Simulation summary

[PET-OMat-S (machine-learned potential)] TaHf₂C₂Si in P3m1, trigonal (remark: without LO-TO splitting): highest phonon wavenumber at q = 0 (without LO–TO splitting) = 646 cm^-1
[PET-OMAD-S (machine-learned potential)] Al4Sb3As in Amm2, +0.8% biaxial strain in the (001) plane: lowest zone-center optical phonon frequency (negative if imaginary) = 52.79 cm^-1
[PET-OMat-S (machine-learned potential)] α-WSi₂, -1% biaxial strain in the (001) plane (remark: without LO-TO splitting): highest phonon wavenumber at q = 0 (without LO–TO splitting) = 431 cm^-1; vs experimental value: WSi2 (I4/mmm): highest zone-centre phonon 450 cm⁻¹ (film, Raman scattering)
[DFT-PBE] silver copper iodide (AgCu₅I₆) in Pm, monoclinic, +1.5% uniaxial strain along [010]: lattice parameter a = 7.509 Å, unit-cell parameter b = 4.408 Å, c-axis lattice parameter = 10.68 Å, crystallographic density D_x = 5.574 g cm⁻³, mean nearest-neighbor separation = 2.653 Å, shortest I–X distance (X in the first shell) = 2.626 Å
[DFT-PBE] β-Lu₂Si₂O₇, on the lattice of Sc2Si2O7: lowest zone-center optical phonon frequency (negative if imaginary) = 84.75 cm^-1
[rev-vdW-DF2] WMoSe4 in P-6m2, -2.4% biaxial strain in the (0001) plane: lattice parameter a = 3.223 Å, c-axis lattice parameter = 13.21 Å, crystallographic density D_x = 8.322 g cm⁻³, mean nearest-neighbor separation = 2.529 Å, shortest Se–X distance (X in the first shell) = 2.525 Å, longest Se–neighbour distance in the first coordination sphere = 2.533 Å
[DFT (r2SCAN)] cubic SrVO3 in Pm-3m (remark: doubtful): highest spin magnetic moment among all atomic sites = 1.007 Bohr magnetons
[GFN1-xTB (tight binding)] Si₇C₆Ge in R3m, rhombohedral, at 3 GPa: atomic volume = 12.7 Å³ per atom
[PBE+D3(BJ)] tungsten vanadium sulfide (WVS₄) in P6̄m2, hexagonal, +3% biaxial strain in the (10-10) plane, other dimensions held: average DOS within approximately ±0.2 eV of the Fermi level = 0.270 states/eV per atom, spin polarization around the Fermi energy = -44.60 %, highest spin magnetic moment among all atomic sites = 0.677 Bohr magnetons, strain energy per atom = 12.98 meV atom⁻¹, average in-plane stress (tensile positive) = 3.759 GPa
[DFT-PBEsol] W2MoO9 in Cmmm: lattice parameter a = 7.393 Å, unit-cell parameter b = 12.77 Å, c-axis lattice parameter = 3.796 Å, crystallographic density D_x = 5.629 g cm⁻³, mean nearest-neighbor separation = 1.898 Å, shortest W–X distance (X in the first shell) = 1.898 Å
[CHGNet 0.3.0 (machine-learned potential)] cubic V₄GaS₈, -1.2% uniaxial strain along [001]: strain energy per atom = 0.325 meV atom⁻¹, uniaxial tensile stress (negative in compression) = -0.469 GPa
[PET-MAD-S 1.6 (machine-learned potential)] YPdIn intermetallic in F4̄3m, cubic: lowest zone-center optical phonon frequency (negative if imaginary) = 117.4 cm^-1
[rev-vdW-DF2] Sn₂SSe in Amm2, orthorhombic, -3% biaxial strain in the (001) plane, other dimensions held: strain energy per atom = 20.10 meV atom⁻¹, average in-plane stress (tensile positive) = -4.320 GPa
[RPBE] LuFe₂ intermetallic in Fd3̄m, cubic: calculated band gap = 0.00 eV
[PET-OMat-S (machine-learned potential)] V2SiGe in Pmmm: formation energy = -0.18 eV atom⁻¹
[PBE+SOC] tungsten molybdenum nitride (WMoN₂) in Pmm2, orthorhombic, +1% biaxial strain in the (010) plane, other dimensions held: average DOS within approximately ±0.2 eV of the Fermi level = 0.526 states/eV per atom, average v_F = 5.304 10⁵ m/s
[MACE-MPA-0 (machine-learned potential)] HfTiO4 in I-4m2, -1.6% biaxial strain in the (001) plane (remark: without LO-TO splitting): highest phonon wavenumber at q = 0 (without LO–TO splitting) = 647 cm^-1
[DFT (LDA)] scandium yttrium aluminum nitride (Sc₃YAl₂N₆) in Pmm2, orthorhombic (remark: doubtful: it includes the strain energy of another functional's geometry): formation energy = -1.89 eV atom⁻¹
[DFT (r2SCAN)] In4B4As3Sb5 in Pmm2: longest Sb–neighbour distance in the first coordination sphere = 2.360 Å
[PBE+D3(BJ)] BiTeCl in P6₃mc, hexagonal, +1.6% biaxial strain in the (0001) plane: atomic volume = 32.8 Å³ per atom
[DFT (LDA)] LuYAl2O6 in Fm-3m, on the lattice of LaYAl2O6: calculated band gap = 2.84 eV
[DFT-PBEsol] tin silicide (SnSi₇) in R3m, rhombohedral: atomic volume = 21.6 Å³ per atom
[DFT-PBE] S in P3₂21, trigonal: calculated band gap = 2.56 eV; vs experimental value: S (Fddd): band gap 2.65 eV (298 K)
[PBE+D3] magnesium zinc fluoride (MgZnF₄) in I4₁/amd, tetragonal, at 7.5 GPa (remark: doubtful): directional harmonic mean hole mass ⟨1/m_h*⟩⁻¹ = 2.304 m0